First-principles data

Q: What does CAM-B3LYP give for Ca3 O8 V2 (C2/m)?
A: The calculated band gap is 8.3 eV.
Experimentally, Ca3 O8 V2 (R3c) has an optical gap of 3.55 eV (powder, UV-vis diffuse reflectance onset).